First-principles data

At the LAK level, W3AlC2 (P63/mmc) shows a density of states within about 0.4 eV of the Fermi energy of 0.647 states/eV per atom.
At the DFT-PBEsol level, ordered W0.5Mo0.5N (P-3m1) (uniaxially strained by -0.5% along [0001]) shows a lattice constant a of 2.834 Å, a cell parameter along the c axis of 5.673 Å, a ρ_calc of 12.95 g/cc, an average nearest-neighbor distance of 2.163 Å, a shortest W–neighbor distance in the first coordination shell of 2.162 Å and a largest W–ligand distance in the first coordination shell of 2.162 Å.
According to DFT-r2SCAN, Mg4Ir10CoNiB4 (P4/m) (under biaxial strain of -2.4% in the (001) plane) has a density of states within about 0.4 eV of the Fermi energy of 0.411 states/eV per atom, a spin polarisation near the Fermi level of -14.54 % and a maximum spin magnetic moment on a single atom of 2.239 Bohr magnetons.
At the DFT (LDA) level, diamond (C) shows a shear modulus (VRH average) of 550.7 GPa, a VRH-averaged elastic modulus E of 1183 GPa, a second-order elastic constant C11 of 1109 GPa, a second-order elastic constant C12 of 140.7 GPa and a second-order elastic constant C44 of 600.1 GPa. Experimentally, it has a shear modulus of 511.1 GPa (diamond, single crystal, unrelaxed, resolved on {111}<110> slip system, from measured elastic constants), a Young's modulus of 1143 GPa (single crystal), a C11 of 1076 GPa (diamond, 300 K), a C12 of 125.2 GPa (cubic, 298 K) and a C44 of 577.4 GPa (diamond, single crystal, Brillouin scattering).